DFT results

1. ordered Cd<sub>0.8</sub>Zn<sub>0.2</sub>S<sub>0.2</sub>Te<sub>0.8</sub> (R3m): ωB97X (remark: doubtful: the k-mesh, or the interpolation on it, may be too coarse) theoretical lowest direct band-gap energy E<sub>dir</sub> 7.006 eV
2. F<sub>6</sub>PbRb<sub>2</sub>Zn (Fm-3m): BLYP ΔE<sub>f</sub> -2.58 eV per atom
3. BBaFO<sub>3</sub>Zn (P-6), +3% (11-20) biaxial strain: RS-DDH theoretical lowest direct band-gap energy E<sub>dir</sub> 7.354 eV
4. CuY<sub>3</sub>Zn<sub>2</sub> (P-3m1): r2SCAN+SOC theoretical band gap 0.00 eV
5. LaMg<sub>2</sub>NbO<sub>6</sub> (R3): r2SCAN meta-GGA low-frequency dielectric constant 19.3
6. B<sub>2</sub>Ga<sub>2</sub>LuY<sub>3</sub> (Cm): MACE-MPA-0 (machine-learned potential) cell volume per atom 20.1 A^3/atom
7. AgInTe2 (I-42d), +0.75% uniaxial strain along [110]: PBEsol+D3(BJ) elastic strain energy 0.224 meV atom⁻¹, uniaxial stress (tension positive) 0.298 GPa
8. ordered In<sub>0.2</sub>Al<sub>0.8</sub>Sb (Imm2), +3% biaxial strain in (001), no Poisson relaxation: r2SCANh theoretical lowest direct band-gap energy E<sub>dir</sub> 1.404 eV
9. RhS<sub>2</sub>Te (C2/m), +2.4% biaxial strain in (001), no Poisson relaxation: HISS (remark: without LO-TO splitting) ω<sub>max</sub>(Γ) 368 1/cm
10. Mg3Hf3NiPd5 (Cmm2): SOGGA cell volume per atom 16.6 A^3/atom
11. O<sub>2</sub>Si (I-42d): r2SCAN meta-GGA theoretical band gap 6.56 eV; vs lab value: O2Si (phase not stated): band gap 9.0 eV (indirect)
12. BSi2Bi (I-42d): MS2 (remark: doubtful: it includes the strain energy of another functional's geometry) ΔE<sub>f</sub> 0.35 eV per atom
13. Ba<sub>3</sub>O<sub>4</sub>Pt (I4/mmm): GAM theoretical lowest direct band-gap energy E<sub>dir</sub> 2.093 eV
14. CsRbLu2O4 (P-6m2): DFT (PBEsol) cell volume per atom 16.5 A^3/atom
15. rhombohedral perovskite KNbO<sub>3</sub>: r2SCAN+D3(BJ) ΔE<sub>f</sub> -2.81 eV per atom; vs lab value: KNbO3 (orthorhombic perovskite, Amm2): formation enthalpy -1336 kJ/mol (powder, 298 K, oxide melt solution calorimetry with thermochemical cycle)
16. Cl<sub>4</sub>CsKPd (Pmmm): DFT-LDA (remark: doubtful) direction-averaged hole mass m<sub>h</sub> (harmonic mean) 2.840 m0